Calculated properties

We ran PET-OMAD-S+D3(BJ) (machine-learned potential) on cubic barium stannate (Pm-3m, #221) and found that its K0 is 158 GPa. Measurements on BaSnO3 (Pm-3m) find a bulk modulus of 146 GPa (cubic, ceramic).
We ran SevenNet-0 (machine-learned potential) on rock salt tin monosulfide (Fm-3m, #225) and found that its K0 is 53 GPa. Experiment gives SnS (Pnma) a bulk modulus of 36.6 GPa (synchrotron powder XRD under pressure).
We ran MEAM (force field) on CoCu (P-6m2, #187) and found that its K0 is 197 GPa.
We ran SevenNet-0 (machine-learned potential) on IrCuAl4 (I422, #97) and found that its K0 is 110 GPa.